Simulation summary

formula & space group & system & observed & functional & volume [Å³ per atom] \\
\hline
chalcopyrite CuBSe$_{2}$ & - & - & - & DFT-PBEsol & 16.5 \\
Pt$_{8}$Re & I4/mmm & - & - & DFT-r2SCAN & 15.2 \\
VMgCuO$_{4}$ & Cmcm & - & - & DFT-r2SCAN & 11.0 \\
Ga$_{2}$Te$_{3}$ & Imm2 & - & - & DFT-r2SCAN & 32.3 \\
Zr4TiSiSb2 & I4/mcm & - & - & DFT-r2SCAN & 20.2 \\
Ga$_{3}$CuCa$_{2}$ & Cm & - & - & DFT-r2SCAN & 20.2 \\
AlSc$_{3}$Si$_{2}$ & Cmcm & - & - & DFT-r2SCAN & 19.1 \\
AlSc$_{32}$N$_{32}$ & P$\bar{4}$3m & nonmagnetic calculation & - & DFT-r2SCAN & 11.4 \\
Ti$_{4}$YN$_{5}$ & Immm & - & - & DFT-r2SCAN & 10.4 \\
Sc4HgS2 & No. 63 & - & - & r2SCAN+rVV10 & 20.0 \\
CaZnSiO$_{4}$·H$_{2}$O & Cc & - & volume 10.78 Å³/atom (diffraction) & DFT-PBEsol & 10.6 \\
Zr$_{3}$Sc$_{5}$N$_{8}$ & R$\bar{3}$m & - & - & r2SCAN+rVV10 & 11.6 \\
Mn5Co3 & Cmmm & - & - & DFT-r2SCAN & 12.2 \\
AgP2 & P21/c & - & volume 18.76 Å³/atom (diffraction) & DFT-r2SCAN & 18.9 \\
alpha-WSi$_{2}$ & - & - & volume 13.48 Å³/atom (diffraction) & DFT-r2SCAN & 13.4 \\
Td-IrTaTe$_{4}$ & - & - & - & r2SCAN+rVV10 & 26.7 \\
CaMn2Bi2 & P-3m1 & - & - & DFT-r2SCAN & 28.2 \\
BiIn$_{2}$Te & P4/mmm & - & - & r2SCAN+rVV10 & 29.8 \\
Ir$_{3}$Fe$_{4}$ & C2/m & - & - & DFT-r2SCAN & 13.2 \\
Pt5B2 & C2/c & - & - & DFT-r2SCAN & 13.0 \\
AlRh$_{2}$Er$_{2}$ & Immm & - & - & DFT-r2SCAN & 19.4 \\
orthorhombic Ni$_{3}$La$_{4}$O$_{10}$ & Cmce & - & volume 12.16 Å³/atom (diffraction) & DFT-r2SCAN & 12.2 \\
SrRh2Ga3 & Cmcm & - & - & DFT-r2SCAN & 18.6 \\
2H delafossite AlAuO$_{2}$ & - & - & - & DFT-r2SCAN & 11.1 \\